Simulation summary

1. hexagonal CrPt5 (space group P-62m, No. 189): r²SCAN mean atomic volume 15.2 Å³ per atom
2. hexagonal Hf6CrPb2 (space group P-62m, No. 189): PET-OMat-S (machine-learned potential) mean atomic volume 21.8 Å³ per atom
3. tetragonal ordered Ba0.8Sr0.2Zn (space group P4/mmm, No. 123): PBEsol mean atomic volume 30.9 Å³ per atom
4. orthorhombic PbSbO2Cl (space group Cmcm, No. 63): AM05 mean atomic volume 18.8 Å³ per atom [experiment: volume 18.69 Å³/atom (diffraction)]
5. CdZnS2 (space group P-4m2): PBEsol mean atomic volume 21.8 Å³ per atom
6. InGa2AlP4 (space group P3m1): PET-OMat-S+D3(BJ) (machine-learned potential) mean atomic volume 21.5 Å³ per atom
7. SnSiO4 (space group I41md): rigid-ion Morse (force field) mean atomic volume 10.2 Å³ per atom
8. triclinic FePdNi3 (space group P-1, No. 2): PBEsol mean atomic volume 11.5 Å³ per atom
9. trigonal GaAl3N3As (space group P3m1, No. 156): r²SCAN mean atomic volume 13.2 Å³ per atom
10. orthorhombic Zr5TiZn6 (space group Cmmm, No. 65): PBEsol mean atomic volume 17.4 Å³ per atom
11. Hf3ZrRh2 (space group P4/mmm): PBEsol mean atomic volume 18.4 Å³ per atom
12. triclinic SrAs2Se2S2 (space group P1, No. 1): MACE-MPA-0 (machine-learned potential) mean atomic volume 29.2 Å³ per atom